Simulation summary

HSE06 run on K2Ce(PO4)2 (space group P21/c) finished: computed band gap = 3.1 eV [experimental value: band gap 2.46 eV (optical absorption)]
r2SCAN run on MgHfZn (space group P4/nmm) finished: computed band gap = 0.0 eV
HSE06 run on (NO)(IF5)(NO3) (space group P-1) finished: computed band gap = 3.3 eV
HSE06 run on BeVF4 (space group Cmcm) finished: computed band gap = 4.6 eV